We ran HSE06@PBE on orthorhombic AlGa2PAs2 [Imm2] (+2.4% uniaxial strain along [001], other dimensions held) and found that its calculated smallest direct gap is 1.583 eV.

We ran PBE0@PBE on K2BiSbO6 [R3] (-4.5% biaxial strain in the (10-10) plane, other dimensions held) and found that its calculated smallest direct gap is 4.072 eV.

When tetragonal ZnSe (zinc monoselenide) [P4/nmm] is calculated with LDA (VWN), the calculated smallest direct gap is 1.369 eV. When ZnSe (F-43m) is measured, the band gap is 2.58 eV (298 K).

We ran PBE0 on tetragonal SnZnO2 [P4/nmm] (remark: doubtful: the step to a band edge, which was taken from another method's bands, may not hold here) and found that its calculated smallest direct gap is 2.906 eV.

We ran GW (G₀W₀@PBE) on BiSbSe2Te [R3m] and found that its calculated smallest direct gap is 0.574 eV. As measured, BiSbSe2Te (tetradymite solid solution, R-3m) has a band gap of 0.3 eV (77 K, scanning tunneling spectroscopy).

When a sheet of W2MoS3Se3 (+1% biaxial strain in its plane) is calculated with PBE0@PBE, the calculated smallest direct gap is 2.744 eV.

We ran rSCAN on Ag2ClI [P3m1] and found that its calculated smallest direct gap is 1.314 eV.

We ran DFT (PBE) on monoclinic Cd2SSe [Cm] and found that its calculated smallest direct gap is 0.865 eV.

When rhombohedral Al2Ga2InSb5 [R3m] is calculated with DFT (PBEsol) (remark: doubtful: the gap is so narrow that the bands may be crossed or inverted), the calculated smallest direct gap is 0.027 eV.

We ran DFT (PBE) on ZrSnSi2O8 [Pm] and found that its calculated smallest direct gap is 1.809 eV.

We ran GW (G₀W₀@PBEsol) on orthorhombic GeSi2 [Imma] (at 6 GPa) and found that its calculated smallest direct gap is 1.333 eV.

We ran GW (G₀W₀@PBE) on γ-copper monoiodide [F-43m] (at 8 GPa) and found that its calculated smallest direct gap is 2.105 eV. Experiment gives CuI (F-43m) at ambient pressure a band gap of 3.0 eV.

When monoclinic In3ScO6 [Cm] is calculated with HSE06 hybrid DFT, the calculated smallest direct gap is 3.499 eV.

We ran PBE0@PBE on CsO3Cl [R3m] and found that its calculated smallest direct gap is 7.856 eV.

We ran HSEsol on hexagonal AlGa2N3 [P63mc] and found that its calculated smallest direct gap is 3.808 eV. In experiments on AlGa2N3 (alloy, P63mc), the band gap is 4.09 eV (film, photoluminescence peak).

We ran HSE06 hybrid DFT on wurtzite aluminium antimonide [P63mc] and found that its calculated smallest direct gap is 1.557 eV. Experiment gives AlSb (F-43m) a smallest direct gap of 2.27 eV (300 K).

When tetragonal SiWO5 [I4mm] (at 15 GPa) is calculated with HSE06@PBE, the calculated smallest direct gap is 3.841 eV.

We ran PBE0@PBE on an isolated sheet of PbBr2 (plumbous bromide) and found that its calculated smallest direct gap is 4.781 eV.

When tetragonal ScNbO4 (scandium orthoniobate) [P-4m2] is calculated with HSE06 hybrid DFT, the calculated smallest direct gap is 3.362 eV. In experiments on ScNbO4 (monoclinic wolframite-type, P2/c), the band gap is 4.8 eV (powder, UV-vis diffuse reflectance).

We ran DFT (PBE) on orthorhombic ZrHf3O8 [Amm2] (-0.8% biaxial strain in the (001) plane) and found that its calculated smallest direct gap is 4.521 eV.

When 1T-SnSSe (+2.4% uniaxial strain along [11-20]) is calculated with GW (G₀W₀@PBE), the calculated smallest direct gap is 1.530 eV.

When rhombohedral GaInAl2Se6 [R3] (at 6 GPa) is calculated with DFT (PBEsol), the calculated smallest direct gap is 0.773 eV.

When rutile germanium(IV) oxide is calculated with GW (G₀W₀@PBEsol), the calculated smallest direct gap is 3.093 eV. In experiments on it, the band gap is 4.68 eV (rutile, 10 K, optical absorption).

When trigonal Ge2SbInSe5 [P3m1] is calculated with HSE06@PBE, the calculated smallest direct gap is 0.952 eV.

When Al4GaN5 [R3m] is calculated with DFT (PBEsol), the calculated smallest direct gap is 3.146 eV.

When cubic barium metatitanate [Pm-3m] (started as Pm-3m) is calculated with HSE06 hybrid DFT, the calculated smallest direct gap is 3.227 eV. As measured, it has a band gap of 3.41 eV (thermal gap from high-temperature equilibrium conductivity (above 600 C), conductivity minimum vs PO2).

We ran PBE0@PBE on monoclinic AlIn3O6 [Cm] (at 4 GPa) and found that its calculated smallest direct gap is 3.957 eV.

When Hf3ZrS4Se4 [P3m1] (+1.6% biaxial strain in the (0001) plane) is calculated with PBE+D3(BJ), the calculated smallest direct gap is 0.723 eV.

When trigonal MoSSe [P-3m1] is calculated with r2SCAN+SOC, the calculated smallest direct gap is 1.652 eV.

We ran PBE0 on trigonal AlGa3In2As6 [P3m1] and found that its calculated smallest direct gap is 1.487 eV.

When rhombohedral perovskite AlBiO3 is calculated with PW91, the calculated smallest direct gap is 2.989 eV.

We ran DFT-LDA on monoclinic PbV2O6 (lead(II) metavanadate) [C2/m] (+1% biaxial strain in the (001) plane) and found that its calculated smallest direct gap is 2.068 eV. Experimentally, unstrained PbV2O6 (Pnma) has a band gap of 2.6 eV.